optB88-vdW gives L12 FeNi3 in Pm-3m, #221 (uniaxial strain ∥ [001]: +1%) a mean atomic volume of 11 Å^3/atom. Experiment gives unstrained FeNi3 (Pm-3m) a volume of 11.14 Å³/atom (diffraction).
DFT (PBEsol) gives beta-Si3N4 in P63/m (remark: without LO-TO splitting) a highest optical phonon frequency at Γ of 1040 cm-1. When Si3N4 (P63/m) is measured, the highest zone-centre phonon is 1045 cm⁻¹ (beta, ceramic, 300 K, micro-Raman).